Computed values

Within PBE+U, Gd4PtZn in F-43m is found to have a lattice constant a of 13.73 Å.

Al2InN3 in Cmc2_1, #36 was studied in DFT (PBE), where its lattice constant a equals 9.834 Å, its lattice constant b equals 5.655 Å, its lattice constant c equals 5.249 Å, its density equals 4.796 g/cm³, its mean distance to the nearest neighbour equals 1.951 Å and its shortest distance from N to its first shell of neighbours equals 1.905 Å.

WMoS3Se in P3m1 (-0.8% biaxial strain in the (0001) plane) was studied in DFT-LDA, where its energy relative to the unstrained cell equals 2.317 meV/atom and its mean in-plane stress, positive in tension equals -2.405 GPa.

Within SevenNet-0 (machine-learned potential), TaTiW2 in P2/m, #10 is found to have a volume of 16.6 Å³ per atom.

Within MACE-MPA-0 (machine-learned potential), CaAl2PbO6 in P4/mmm, #123 is found to have a shear modulus (Hill average) of 61.10 GPa, a Young's modulus (Hill average) of 158.4 GPa, an elastic constant C11 of 204.8 GPa, an elastic constant C12 of 93.81 GPa, an elastic constant C13 of 91.07 GPa and an elastic constant C33 of 203.9 GPa.

A two-dimensional structure of ZnSnBr6 was studied in PBE+D3(BJ) (remark: doubtful), where its mean electron mass equals 1.72 electron masses.

Within PET-OMat-S (machine-learned potential), PtNiCu2 in C2/m, #12 is found to have a shear modulus (Hill average) of 67.97 GPa, a Young's modulus (Hill average) of 181.4 GPa, a Poisson's ratio (Hill average) of 0.334, a longitudinal speed of sound in a polycrystal of 4.660 km/s, a transverse speed of sound in a polycrystal of 2.325 km/s and an elastic Debye temperature of 334.0 K.

Within CHGNet 0.3.0+D3(BJ) (machine-learned potential), InAlO3 in Imma, #74 (biaxial ε∥ = +2%, (010) plane) is found to have a volume of 10.3 Å³ per atom.

LiNiRuO4 in P21 was studied in PBE+U, where its volume equals 10.8 Å³ per atom.

Within DFT (PBE), SmFe9Cd2 in P4/mbm, #127 is found to have a lattice constant a of 8.421 Å and a lattice constant c of 5.030 Å.

AuIn2Bi2 in I4mm, #107 was studied in PBE+D3(BJ), where its density equals 10.85 g/cm³, its mean distance to the nearest neighbour equals 3.158 Å, its lattice constant a equals 3.398 Å, its lattice constant c equals 22.40 Å and its mean distance from the Au site to its 12 nearest neighbours equals 3.157 Å.

Within PET-MAD-S 1.6 (machine-learned potential), a two-dimensional structure of Nb2MoReSeS7 (isotropic in-plane strain of +3%) is found to have an energy relative to the unstrained cell of 23.91 meV/atom and a mean in-plane stress, positive in tension of 3.907 N/m.

eta carbide (Fe2C) (+3% biaxial strain parallel to (100), zero out-of-plane strain) was studied in SevenNet-l3i5 (machine-learned potential), where its energy relative to the unstrained cell equals 17.47 meV/atom and its mean in-plane stress, positive in tension equals 9.845 GPa.

Within PET-MAD-S 1.6 (machine-learned potential), GeSi5N8 in Pm, #6 (biaxial ε∥ = +1.5%, (010) plane) is found to have an energy relative to the unstrained cell of 7.777 meV/atom and a mean in-plane stress, positive in tension of 7.628 GPa.

Within DFT (PBE), HfTiO4 in P2_1, #4 (remark: doubtful) is found to have a mean electron mass of 2.34 electron masses.

Within DFT (PBE), PdNiSi2 in Pmn2_1, #31 (biaxial ε∥ = -2%, (100) plane) is found to have a volume of 13.5 Å³ per atom.

Within DFT (PBEsol), MnFeNi6 in P4/mmm is found to have a density of states within about 0.2 eV of the Fermi level of 0.781 states/eV per atom, a spin polarisation near the Fermi level of -30.53 % and a largest spin moment on one atom of 3.232 μB.

Within DFT (PBE), W2Si3C5 in R3m, #160 is found to have a density of states within about 0.2 eV of the Fermi level of 0.276 states/eV per atom.

Within DFT (r2SCAN), LaScB2O6 in R-3, #148 (uniaxial [11-20] strain of +1.5%) (remark: doubtful) is found to have a hole mass (harmonic mean over directions) of 1.868 m_e.

Sr2HfFeO6 in Fm-3m, #225 (biaxial ε∥ = -1.6%, (001) plane) was studied in DFT (r2SCAN), where its largest spin moment on one atom equals 1.741 μB and its mean in-plane stress, positive in tension equals -6.788 GPa.

PbTiO3 in Pm-3m, #221 was studied in PET-OMat-S (machine-learned potential) (remark: without LO-TO splitting), where its top optical phonon equals 461 cm⁻¹. In the lab, PbTiO3 (tetragonal perovskite, P4mm) shows a highest zone-centre phonon of 626.8 cm⁻¹ (ceramic, 300 K, unpolarised Raman).

Na2TaNbO6 in R3, #146 was studied in SevenNet-l3i5+D3(BJ) (machine-learned potential), where its shear modulus (Hill average) equals 54.27 GPa, its Young's modulus (Hill average) equals 141.6 GPa, its elastic constant C11 equals 216.2 GPa, its elastic constant C12 equals 82.56 GPa, its elastic constant C13 equals 75.77 GPa and its elastic constant C33 equals 186.9 GPa.

β′-MgAg was studied in DFT (PBEsol), where its elastic Debye temperature equals 285.5 K.

Within DFT (PBEsol), Li2NbAsO6 in R3 is found to have a mean electron mass of 1.10 electron masses.

Mg4Sb2O9 in P-3c1, #165 was studied in DFT (PBE), where its mean electron mass equals 0.34 electron masses.

Zn2PCl in P3m1, #156 (biaxial ε∥ = +0.75%, (0001) plane) was studied in hybrid DFT (HSE06), where its theoretical band gap equals 0.46 eV.

Within CHGNet 0.3.0 (machine-learned potential), NaLiBa2As2 in P-62m, #189 (biaxial ε∥ = -1.5%, (10-10) plane) is found to have a volume of 28.9 Å³ per atom.

Within SevenNet-l3i5 (machine-learned potential), TiTaCo6 in P4/mmm, #123 (uniaxial [100] strain of +2.4%) is found to have an energy relative to the unstrained cell of 2.363 meV/atom and a uniaxial stress, positive in tension of 2.760 GPa.

rutile MgF2 in P4_2/mnm, #136 (biaxial ε∥ = -3.6%, (001) plane) was studied in DFT-LDA, where its static permittivity equals 5.4. In the lab, unstrained MgF2 (P42/mnm) shows a static permittivity of 5.5.

Within DFT-LDA, CeIr5 in P6/mmm, #191 (P = 20 GPa) is found to have a density of states within about 0.2 eV of the Fermi level of 1.159 states/eV per atom.

Within hybrid DFT (HSE06), ilmenite-type MnGeO3 (P = 5 GPa) is found to have a theoretical smallest direct gap of 3.748 eV and a largest spin moment on one atom of 4.549 μB. Measurements on MnGeO3 (R-3) at ambient pressure find an ordered moment of 4.6 μB (for Mn, 4.2 K, time-of-flight neutron powder diffraction).

TiMoTe4 in P-6m2 (+3% biaxial strain in the (0001) plane) was studied in rev-vdW-DF2, where its density of states within about 0.2 eV of the Fermi level equals 0.319 states/eV per atom and its mean in-plane stress, positive in tension equals 3.390 GPa.